Simulation summary

TiAl3 (Pm-3m), lattice parameters set to HfAl3 values | DFT-LDA | calculated VBM–CBM gap 0.0 eV; vs observed: unstrained TiAl3 (phase not stated): band gap = 0 eV (metallic, no gap)
WMoS2Se2, ultrathin sheet, in-plane strain: -0.8%, biaxial | DFT (PBE) | CBM depth below vacuum 3.7 eV
MgAg2 (Fd-3m), lattice parameters set to MgCu2 values | DFT (PBEsol) | lowest ω_opt(Γ) (< 0 if imaginary) -98.42 1/cm
Pd4GeSi3 (Pm) | RPBE | electronic DOS in a window of about ±0.2 eV centered on the Fermi energy 0.254 states/eV per atom
Hg2BiBr (R-3m), under 6 GPa pressure | DFT (PBE) | volume per atom 27 Å3/atom
FePt3 (P4/mmm), -0.8% uniaxial strain along [001] | MEAM (force field) | E_strain 0.378 meV per atom | uniaxial stress σ (positive in tension) -1.049 GPa
Cd2SeTe (R-3m) | DFT-LDA | electronic DOS in a window of about ±0.2 eV centered on the Fermi energy 0.334 states/eV per atom | average electron speed at the Fermi level 5.089 10⁵ m/s
3C-SiC (F-43m) | DFT (PBEsol) | ν_H 0.172 | empirical Vickers hardness estimate 27.99 GPa | aggregate compressional wave velocity V_P 12.07 km s⁻¹ | transverse elastic wave velocity in the polycrystal 7.592 km s⁻¹ | elastic Debye temperature θ_D 1142 K; vs observed: Poisson's ratio = 0.14 (3C (β)), Vickers hardness = 26 GPa (β), longitudinal speed of sound = 11.2 km/s (cubic), Debye temperature = 1200 K (3C, quoted as acoustic-phonon Debye temperature, approximate); SiC (phase not stated): transverse speed of sound = 7.6 km/s (macroscopically isotropic)
Zn2NBr, sheet, -2% biaxial strain in its plane | DFT-LDA (remark: doubtful) | ionization energy 3.9 eV
Mg2ZrSnO6 (P4/mmm) | AM05 | CBM effective mass 0.26 m_e
BaSrZr2O6 (Imm2), uniaxially strained by -1.2% along [001] | DFT (PBE) | maximum first-shell Ba–neighbour separation r_max 3.193 Å | average strain perpendicular to the loading direction 0.343 %
zinc-blende GaBi (F-43m) | RPBE+D3 | ν_H 0.277 | aggregate compressional wave velocity V_P 3.055 km s⁻¹ | transverse elastic wave velocity in the polycrystal 1.697 km s⁻¹ | elastic Debye temperature θ_D 175.3 K
RbAsF6 (R-3) | r2SCAN meta-GGA (remark: doubtful: two programs disagree under PBEsol) | unit-cell parameter a 7.462 Å; vs observed: a = 7.497 Å (single crystal, single-crystal X-ray diffraction)
Co2ZrSi2 (I4/mmm) | r2SCAN meta-GGA (remark: doubtful: it includes the strain energy of another functional's geometry) | ΔH_f -0.7 eV atom⁻¹
GeSi4C5 (Imm2), lattice parameters set to SnSi4C5 values | GFN1-xTB (tight binding) (remark: doubtful) | direction-averaged hole mass m_h (harmonic mean) 0.704 m_e
KRbAl2Ge2O8 (P3), +2% biaxial strain in the (0001) plane | DFT (PBEsol) | volume per atom 16 Å3/atom